RPBE gives tetragonal ordered Mg0.5Zn0.25Cd0.25O (P-4m2) (uniaxial strain ε = -2% along [110]) a hole effective mass (harmonic mean over directions) of 0.717 m_0, a strain energy of 0.881 meV/atom and a uniaxial stress σ (positive in tension) of -0.988 GPa. DFT-PBE gives tetragonal ordered SrHf0.5Ti0.5O3 (P4/m) (+0.75% biaxial strain parallel to (001)) a hole effective mass (harmonic mean over directions) of 1.284 m_0, a strain energy of 1.175 meV/atom and an average of the two in-plane principal stresses (tension taken as positive) of 2.152 GPa. DFT-PBE gives trigonal Cr2Nb4C3 (P-3m1) (lattice parameters set to Ta2Nb4C3 values) a DOS spin polarization near E_F of 5.44 % and a largest single-site spin moment (m_max) of 0.150 Bohr magnetons. HSE06@PBE predicts that monoclinic ordered Al0.25Ga0.75Te0.375Se0.375S0.25 (Pm) (under an applied pressure of 4.5 GPa) has a theoretical energy gap of 1.12 eV. PET-OMat-S (machine-learned potential) predicts that TiSi3C4 (P3m1) has an E_form of -0.16 eV/atom. DFT (r2SCAN) gives B1 InP a mean atomic volume of 20.8 A^3/atom. Experimentally, InP (F-43m) has a volume of 25.41 Å³/atom (diffraction). DFT (r2SCAN) gives Te-I an elastic constant C33 of 60.36 GPa, an elastic constant C44 of 24.30 GPa, a ν_H of 0.216, a polycrystalline P-wave velocity of 2.321 km s⁻¹, an aggregate shear-wave velocity V_S of 1.397 km s⁻¹ and an elastic-constant Debye temperature T_D of 139.1 K. Experiment gives it a C33 of 71.7 GPa (single crystal), a C44 of 30.9 GPa (at room temperature, on a single crystal), a Poisson's ratio of 0.33 (hexagonal), a longitudinal speed of sound of 2610 m/s, a transverse speed of sound of 1.41 km/s (polycrystal, 98% dense, ultrasonic pulse-echo) and a Debye temperature of 153 K (trigonal). r2SCAN+D3(BJ)-ATM predicts that ZrSnHf2Si4O16 (Immm) has a hole effective mass (harmonic mean over directions) of 1.628 m_0. MACE-MPA-0 (machine-learned potential) gives cubic Ti3InN4 (Pm-3m) a polycrystalline P-wave velocity of 8.221 km s⁻¹, an aggregate shear-wave velocity V_S of 4.510 km s⁻¹ and an elastic-constant Debye temperature T_D of 682.7 K. DFT (r2SCAN) predicts that rhombohedral CsGa7 (R-3m) (uniaxial strain ε = +1% along [0001]) has an a of 6.629 angstrom, a cell length c of 29.24 angstrom, a mass density of 5.561 g/cm^3, a mean nearest-neighbour (NN) spacing of 2.733 angstrom, a shortest center-to-vertex distance in the Cs coordination polyhedron of 3.818 angstrom and a longest Cs bond length in the first coordination shell of 4.368 angstrom. In the lab, unstrained CsGa7 (R-3m) shows a = 6.62, c = 29.045 Å. DFT-PBE gives tetragonal ordered HfSn0.5Si0.5O4 (I-4m2) (+1% biaxial strain parallel to (100)) (remark: doubtful) a hole effective mass (harmonic mean over directions) of 1.633 m_0. MACE-MPA-0 (machine-learned potential) predicts that cubic MoTl6 (Fm-3m) (remark: without LO-TO splitting) has a highest-frequency Γ mode without LO–TO splitting of 108 1/cm. rev-vdW-DF2 gives SnCd4STe4 (R3m) (on the lattice of SnGe4STe4) a mean nearest-neighbour (NN) spacing of 2.967 angstrom and a mean bond length between the Cd site and its 6 nearest neighbours of 3.001 angstrom. DFT (r2SCAN) gives monoclinic Ru2Rh (C2/c) (uniaxial strain ε = +2.4% along [001]) a mean atomic volume of 13.7 A^3/atom. DFT (r2SCAN) predicts that orthorhombic CdHgZnTe3 (Imm2) (-3% biaxial strain parallel to (001)) has a longest Te bond length in the first coordination shell of 2.818 angstrom and an out-of-plane strain ε_⊥ for the (001) orientation of 3.704 %. HSEsol predicts that trigonal Rb2LiFeF6 (P-3m1) has a largest single-site spin moment (m_max) of 4.309 Bohr magnetons.